cubic Na₂O₄W
functional: LDA
hole mass (harmonic mean over directions): 4.245 m_e

CaO₆Sn₂Sr [Amm2, #38]
functional: MACE-MPA-0 (machine-learned potential)
lowest optical phonon at the zone centre (negative if imaginary): -90.28 cm⁻¹

MgO₂Zn [Pmn2₁, #31], +1% biaxial strain parallel to (001), zero out-of-plane strain
functional: PBE+D3(BJ)
calculated band gap: 1.8 eV
observed: MgO2Zn (alloy, P63mc): band gap 4.5 eV (film)

S₂SeTe₃Zn₆ [P31m, #157], (0001)-plane biaxial strain: +0.8%
functional: PET-OMat-S (machine-learned potential)
volume: 26 Å³ per atom

MoS₂Se₂W [P3m1, #156], (0001)-plane biaxial strain: +4.5%
functional: GFN1-xTB (tight binding)
lowest optical phonon at the zone centre (negative if imaginary): 17.48 cm⁻¹

ScZnSi [P-6m2]
functional: GGA-PBE
density: 4.628 g/cm³
mean distance to the nearest neighbour: 2.581 Å
lattice constant a: 4.179 Å
lattice constant c: 3.284 Å
mean distance from the Zn site to its 3 nearest neighbours: 2.413 Å

NbO₅Ta [Pm, #6], uniaxial [001] strain of -1.5%
functional: CHGNet 0.3.0+D3(BJ) (machine-learned potential)
volume: 14 Å³ per atom

cubic O₃SrTi [Pm-3m, #221], uniaxial [110] strain of -2.4%
functional: HSE
calculated band gap: 3.2 eV
observed: unstrained O3SrTi (Pm-3m): band gap 3.2 eV (bulk)

Ga₄Mo [Immm, #71]
functional: GGA-PBE
remark: doubtful: it includes the strain energy of another functional's geometry
formation energy: 0.1 eV per atom

defect chalcopyrite CdIn₂Te₄ [I-4, #82], uniaxial [001] strain of -0.8%
functional: LDA
mean electron effective mass: 0.08 electron masses
observed: unstrained CdIn2Te4 (I-4): electron mass 0.15 m_e (approximate, thermoelectric power)

Bi₅P₃Zr₄ [Pm, #6]
functional: PET-OMat-S (machine-learned potential)
remark: without LO-TO splitting
highest zone-center phonon frequency: 336 cm⁻¹

TeSe [P63mc]
functional: revTPSS
density of states within about 0.2 eV of the Fermi level: 0.356 states/eV per atom
mean Fermi velocity: 3.459 10⁵ m/s

AlGa₂InO₆ [Cm, #8], (001)-plane biaxial strain: +1.6%
functional: MACE-MPA-0 (machine-learned potential)
volume: 12 Å³ per atom

CdO₈Sc₄Zn [F-43m, #216], cell parameters taken from CdZnIn₄O₈
functional: GGA-PBEsol
mean distance to the nearest neighbour: 2.134 Å
mean distance from the Sc site to its 6 nearest neighbours: 2.154 Å

delta-Al₃Ni₂ [P-3m1, #164]
functional: EAM (force field)
remark: without LO-TO splitting
highest zone-center phonon frequency: 315 cm⁻¹

rock-salt CaS [Fm-3m, #225], (001)-plane biaxial strain: +1.5%
functional: PBE0
calculated band gap: 4.2 eV
observed: unstrained CaS (Fm-3m): band gap 4.43 eV (roughly, an indirect gap between Γ and X, at an unstated temperature)

B2PN, sheet
functional: LAK
hole mass (harmonic mean over directions): 0.298 m_e

C15 V₂Zr [Fd-3m, #227]
functional: GGA-PBEsol
volume: 16 Å³ per atom
observed: volume 17.23 Å³/atom (diffraction)

Mo₄S₆SeTe, nanosheet, in-plane ε_xx = ε_yy = +3%
functional: HSE
remark: doubtful
ionization potential: 6.3 eV

LiNbO3-type MgTiO3 [R3c]
functional: rigid-ion Morse (force field)
volume: 10 Å³ per atom
observed: MgTiO3 (R-3): volume 10.25 Å³/atom (diffraction)

delta′-NbN [P63/mmc], +1.6% uniaxial strain along [1-100]
functional: MACE-MPA-0 (machine-learned potential)
energy relative to the unstrained cell: 3.508 meV/atom
uniaxial stress, positive in tension: 6.373 GPa

CsAgO [I4/mmm]
functional: GGA-PBEsol
calculated smallest direct gap: 1.420 eV

HfSiC2 [P63mc]
functional: WC
hole mass (harmonic mean over directions): 1.324 m_e

GeMg₂O₆Sn [R3, #146]
functional: AM05
mean electron effective mass: 0.26 electron masses